CeFeGe3 (I4mm): calculated and measured properties

Band gap. Experiment gives 0 eV (BaNiSn3 type, a metal, no gap). Calculations give 0.00 eV with DFT-r2SCAN, 0.00 eV with DFT-PBEsol, 0.00 eV with rSCAN, 0.00 eV with EV93, 0.00 eV with DFT-PBE, 0.00 eV with r²SCAN+rVV10, 0.00 eV with SCAN+rVV10, 0.00 eV with WC, 0.00 eV with LDA (VWN), 0.00 eV with rev-vdW-DF2, 0.00 eV with DFT (LDA) and 0.00 eV with DFT-HSE06.

Lattice constant c. In the lab it is 9.955 Å (BaNiSn3 type) and 9.954 Å (BaNiSn3 type). Calculations give 9.888 Å with DFT-r2SCAN.

Lattice constant a. Experiment gives 4.332 Å (BaNiSn3 type) and 4.337 Å (single crystal, 300 K, single-crystal X-ray diffraction). Calculations give 4.261 Å with DFT-r2SCAN.